Computed values

PET-OMat-S (machine-learned potential) run on In4AgAuNi2 (space group P2/m) finished: formation energy = -0.10 eV per atom
v2-sregTM run on Sn4Mn4YLa2 (space group Immm), at 6 GPa (remark: not the ground state) finished: density of states within about 0.4 eV of the Fermi level = 0.891 states/eV per atom, spin polarisation near the Fermi level = -52.37 %, largest spin moment on one atom = 3.549 μB
MACE-MPA-0+D3(BJ) (machine-learned potential) run on CH8N4O4Se (space group P-1) finished: lowest optical phonon at the zone centre (negative if imaginary) = 46.39 cm⁻¹
SCAN run on chalcopyrite GaCuSe2, +1.6% biaxial strain in the (110) plane finished: calculated band gap = 0.36 eV; vs experiment: unstrained GaCuSe2 (I-42d): band gap = 1.7 eV (experimental value quoted from Samanta)
r2SCAN+D3(BJ) run on C18H16N2O4 (space group P-1), -3% biaxial strain in the (100) plane finished: energy relative to the unstrained cell = 0.928 meV/atom, mean in-plane stress, positive in tension = -0.594 GPa
PBEsol run on Zn2PbO3 (space group Immm) finished: formation energy = -1.24 eV per atom
TASK run on Pd2LaSbAs (space group P4/nmm) finished: density of states within about 0.2 eV of the Fermi level = 0.297 states/eV per atom
LDA run on PdFe (space group Pmma) finished: calculated band gap = 0.00 eV
mBJ run on BaLi4Sb2 (space group R-3m), +6.75% shear strain between [0001] and [11-20] finished: median energy of the optical transitions = 3.844 eV
EAM (force field) run on Fe3PtNi12 (space group P4/mmm) finished: bulk modulus = 172 GPa
r2SCAN+rVV10 run on MnHfTe4 (space group P-3m1) finished: density = 7.118 g/cm³, mean distance to the nearest neighbour = 2.796 Å, lattice constant a = 3.939 Å, lattice constant c = 12.91 Å, mean distance from the Hf site to its 6 nearest neighbours = 2.875 Å
MACE-MPA-0 (machine-learned potential) run on Cu2ZrSi (space group P63/mmc) finished: bulk modulus = 157 GPa
r2SCAN+D3(BJ) run on C4H5N3O5 (space group P-1) (remark: doubtful) finished: electron effective mass = 4.86 electron masses
vdW-DF2 run on TiSn2Te6 (space group C2/m) finished: density of states within about 0.2 eV of the Fermi level = 0.655 states/eV per atom
HSE06 run on ReSnTeS2Se (space group Cm) (remark: doubtful: it includes the strain energy of another functional's geometry) finished: formation energy = -0.25 eV per atom
HSE06 run on InPt6Pd2 (space group Imm2), +0.75% biaxial strain in the (100) plane finished: volume = 15.5 Å³ per atom